Computed values

At the HSE06 level, Ca2ZnTe3 [P-3m1] shows a calculated band gap Eg of 1.5 eV.
According to HSE06, Ba3ZnO4 [Cmmm] has a calculated band gap Eg of 2.5 eV.
At the PBEsol level, TiV2SiC4 [P3m1] (in the unit cell of TiMo2SiC4) shows a calculated band gap Eg of 0.0 eV.
Experiment gives unstrained SiO2 (phase not stated) a band gap of 9.0 eV (indirect). At the r2SCAN level, coesite (SiO2) [C2/c] (-0.5% biaxial strain in the (010) plane) shows a calculated band gap Eg of 6.6 eV.
At the HSE06 level, ordered Mg0.75Zn0.25O [R-3m] (+0.8% strain applied along the [1-100] axis) shows a calculated band gap Eg of 5.1 eV.
According to HISS, HfPbSe3Te [P3m1] has a calculated band gap Eg of 0.0 eV.
According to HSE06, ZrPd2Cu [I4/mmm] has a calculated band gap Eg of 0.0 eV.
At the TPSSh level, Sn3Pb3S2Se4 [C2] (remark: doubtful: the run may have ended in a false, metastable or unconverged electronic or spin state) shows a calculated band gap Eg of 0.2 eV.
According to PBEsol, ordered Cs0.5Rb0.5Au [P4/mmm] has a calculated band gap Eg of 0.4 eV.
Measurements on InS (Pnnm) find a band gap of 2.11 eV (orthorhombic, single crystal, 10 K, optical absorption). According to PBEsol, indium monosulfide [Pnnm] has a calculated band gap Eg of 0.8 eV.
According to HSE06, BeMg3TeS3 [R3m] has a calculated band gap Eg of 2.8 eV.
According to HSE06+D3(BJ), ZrMoS4 [Cm] has a calculated band gap Eg of 0.0 eV.
According to HSE06, Nb5In [P4/mmm] (+2.4% isotropic strain within the (001) plane) has a calculated band gap Eg of 0.0 eV.
At the sX-LDA level, Ir3In [Pm-3m] shows a calculated band gap Eg of 0.0 eV.
In the lab, Ga0.25Al0.75N (alloy, wurtzite, P63mc) shows a band gap of 5.25 eV (film, 300 K, deep-UV photoluminescence). At the HSE06 level, ordered Ga0.25Al0.75N [Amm2] shows a calculated band gap Eg of 4.4 eV.
At the vdW-DF level, Ba2Te2SeS [P1] shows a calculated band gap Eg of 0.3 eV.